DFT results

Within PBEsol, AgAuBiCu (space group P3m1, no. 156) is found to have an enthalpy of formation of 0.27 eV per atom. Within LDA (VWN), h-BN (space group P63/mmc) (at 1.5 GPa) is found to have a CBM effective mass of 0.46 m_0. Within r2SCAN, CrN2Ti (space group P3m1, no. 156) (remark: doubtful: it includes the strain energy of another functional's geometry) is found to have an enthalpy of formation of -1.05 eV per atom. Experimentally, MoN (phase not stated) has a formation enthalpy of -70 kJ/mol. B1-MoN (space group Fm-3m) was studied in rev-vdW-DF2, where its enthalpy of formation equals -0.20 eV per atom. Within LAK, O6Pb2TiZr (space group I4mm, no. 107) (remark: doubtful) is found to have a CBM effective mass of 0.99 m_0. Cd4O5Zn (space group R-3m, no. 166) (under biaxial strain of +0.8% in the (0001) plane) was studied in PBEsol, where its cell parameter a equals 3.286 Å, its lattice constant c equals 39.94 Å, its ρ equals 7.940 g/cm3, its mean nearest-neighbor separation equals 2.301 Å, its distance from zinc to the closest atom in its first coordination shell equals 2.202 Å and its d_max from Zn to its first coordination shell equals 2.202 Å. Within TPSS, HfO6PbSr2 (space group P4/mmm, no. 123) is found to have a calculated E_gap of 0.80 eV. La4O12Zr3 (space group R-3, no. 148) was studied in PBE, where its harmonic average of the effective mass of holes over crystal directions equals 1.147 m_0. Within PET-OMat-S (machine-learned potential), Ge2Li2MgPb (space group R3m, no. 160) is found to have a V/N of 22.4 Å^3/atom. Measurements on O3Sc2 (Ia-3) find a volume of 11.89 Å³/atom (296 K, diffraction). Within PBEsol, O3Sc2 (space group R-3c, no. 167) is found to have a V/N of 11.5 Å^3/atom. In the lab, unstrained O2Si (rutile (stishovite), P42/mnm) shows a highest zone-centre phonon of 967 cm⁻¹ (Raman scattering). Within PBE, high quartz (O2Si) (under biaxial strain of -1.2% in the (0001) plane) (remark: without LO-TO splitting) is found to have a highest optical phonon frequency at Γ of 1175 cm⁻¹. Ruddlesden-Popper Ba2ZrO4 (space group I4/mmm) (+3% uniaxial strain along [110], other dimensions held) was studied in PET-OMAD-S+D3(BJ) (machine-learned potential), where its strain energy equals 8.840 meV per atom and its σ (uniaxial, tension positive) equals 5.555 GPa.